We ran B3LYP on tausonite (SrTiO3) ([001] axis strained by +2%, remaining dimensions unchanged) and found that its calculated electronic band gap is 3.45 eV. Experimentally, SrTiO3 (Pm-3m) has a band gap of 3.26 eV (an indirect gap, at a low temperature, by optical absorption, on a single crystal).

We ran PBE0@PBE on hexagonal WS2 (P6_3/mmc, hexagonal) and found that its calculated electronic band gap is 2.00 eV. As measured, it has a band gap of 1.35 eV (2H, bulk).

We ran DFT (PBEsol) on monoclinic Pb2Zn2SSe3 (Pm, monoclinic) and found that its calculated electronic band gap is 0.75 eV.

We ran DFT (PBE) on hexagonal RbLiS (P6_3/mmc, hexagonal) (cell parameters taken from KLiS) and found that its calculated electronic band gap is 2.93 eV.